Computed values

formula & symmetry & case & method & remark & result & experiment \\
\hline
AlB2-type niobium diboride & P6/mmm, #191 & - & r2SCAN meta-GGA & doubtful & density of states N(E) averaged over approximately E$_F$ ± 0.4 eV 0.314 states/eV per atom & - \\
CsCl-type RuSi & Pm-3m & - & DFT (PBEsol) & - & highest zone-center phonon frequency of the computed cell 326.7 cm⁻¹; Hill-averaged Poisson ratio 0.311; aggregate compressional wave velocity V$_P$ 7.088 km s⁻¹; transverse wave speed c$_T$ in a polycrystalline solid 3.708 km s⁻¹; Debye temperature from elastic constants 534.6 K & - \\
PbHCl & P4/nmm & - & DFT (PBEsol) & - & calculated direct band gap 2.152 eV & - \\
γ-CuBr & F-43m & at 0.5 GPa & DFT (PBEsol) & - & cell volume per atom 21.6 A^3/atom & CuBr (F-43m) at ambient pressure: volume = 23.03 Å³/atom (diffraction) \\
Mo2AsB & P-6m2 & - & PET-OMAD-S (machine-learned potential) & - & formation energy -0.22 eV atom⁻¹ & - \\
perovskite Ti$_3$AlC & - & - & DFT (PBE) & - & density of states N(E) averaged over approximately E$_F$ ± 0.2 eV 0.609 states/eV per atom & - \\
Sc2C & P-3m1 & on the lattice of Ta2C & WC & - & calculated bandgap 0.00 eV & - \\
indium monoiodide (InI) & Cmcm, #63 & - & revTPSS & - & formation energy -0.51 eV atom⁻¹ & formation enthalpy = -27.8 kcal/mol, or -0.603 eV/atom (298 K) \\
VWCN & P3m1 & - & DFT (PBEsol) & - & Debye temperature from elastic constants 755.9 K & - \\
KO$_3$Br & R3m, #160 & (0001) plane strained biaxially by +3.6%, remaining dimensions unchanged & WC & - & reciprocal of the direction-averaged inverse hole effective mass 3.438 m₀ & - \\
NbTa2 & P-3m1 & on the lattice of NbMo2 & DFT (PBEsol) & - & calculated bandgap 0.00 eV & - \\
AlBPSb & P3m1 & - & DFT (PBE) & - & average electron effective mass 0.26 m₀ & - \\
half-Heusler LuNiBi & - & - & HSE06 hybrid DFT & - & calculated bandgap 0.23 eV & - \\
ω-titanium & - & +1% [1$\bar{1}$00] uniaxial strain, lateral dimensions fixed & r2SCAN meta-GGA & - & density of states N(E) averaged over approximately E$_F$ ± 0.2 eV 0.793 states/eV per atom; average electron speed at the Fermi level 2.140 10⁵ m/s; ħω_p (directional average) 2.596 eV; direction-averaged ρλ 20.97 10⁻¹⁶ Ω m²; strain energy per atom 1.083 meV per atom; uniaxial stress σ (positive in tension) 2.080 GPa & unstrained Ti (P63/mmc): plasma energy = 2.52 eV (Drude fit by eye to infrared optical constants) \\
rock salt scandium monophosphide & - & - & DFT (PBE) & - & density of states N(E) averaged over approximately E$_F$ ± 0.2 eV 0.128 states/eV per atom; G$_{Hill}$ 63.91 GPa; Hill-averaged Young's modulus 157.6 GPa; elastic stiffness constant C$_{11}$ 221.2 GPa; elastic stiffness constant C$_{12}$ 36.66 GPa; elastic stiffness constant C$_{44}$ 49.79 GPa & - \\
rutile-type osmium(IV) oxide & - & - & DFT (PBEsol) & without LO-TO splitting & highest optical phonon frequency at Γ 731 cm⁻¹ & highest zone-centre phonon = 727 cm⁻¹ (rutile, B2g, highest of Raman-active modes only, Raman scattering) \\
cobalt monogermanide (CoGe) & Pm$\bar{3}$m, #221 & - & MACE-MPA-0 (machine-learned potential) & - & G$_{Hill}$ 30.79 GPa; Hill-averaged Young's modulus 87.45 GPa; elastic stiffness constant C$_{11}$ 215.0 GPa; elastic stiffness constant C$_{12}$ 166.8 GPa; elastic stiffness constant C$_{44}$ 36.26 GPa; Hill-averaged Poisson ratio 0.420 & - \\
NaCl-type caesium hydride & - & - & PET-OMAD-S (machine-learned potential) & - & cell volume per atom 30.6 A^3/atom & volume = 32.40 Å³/atom (diffraction) \\
Mo & Im-3m & +0.8% biaxial strain in the (001) plane & PW91 & - & cell volume per atom 16.0 A^3/atom & unstrained Mo (Im-3m): volume = 15.59 Å³/atom (diffraction) \\
hcp cadmium metal & - & - & DFT (PBEsol) & - & electron-phonon resistivity at 300 K 7.8 μΩ·cm & resistivity = 6.83 μΩ cm (273 K, electrodeposit) \\
Ga$_3$Ni$_2$ & P$\bar{3}$m1, #164 & - & vdW-DF2 & - & density of states N(E) averaged over approximately E$_F$ ± 0.2 eV 0.350 states/eV per atom & - \\
wurtzite ZnO & P63mc & +2.4% biaxial strain in the (0001) plane & DFT (PBEsol) & - & average electron effective mass 0.14 m₀ & unstrained ZnO (P63mc): electron mass = 0.24 m_e (298 K) \\
CsCl-type MgAg & - & - & DFT (PBE) & - & density of states N(E) averaged over approximately E$_F$ ± 0.2 eV 0.286 states/eV per atom; average electron speed at the Fermi level 12.87 10⁵ m/s; ħω_p (directional average) 8.512 eV; direction-averaged ρλ 9.126 10⁻¹⁶ Ω m² & - \\
LaAl$_2$Ge$_2$ & P$\bar{3}$m1, #164 & +1% uniaxial strain parallel to [0001] & r2SCAN meta-GGA & - & density of states N(E) averaged over approximately E$_F$ ± 0.2 eV 0.351 states/eV per atom; ħω_p (directional average) 4.361 eV; unscreened plasma energy in the basal plane 5.154 eV; ω$_p$ ∥ c 1.987 eV; direction-averaged ρλ 18.32 10⁻¹⁶ Ω m²; basal-plane resistivity scaling figure of merit (ρ$_{0λ}$) 13.41 10⁻¹⁶ Ω m² & - \\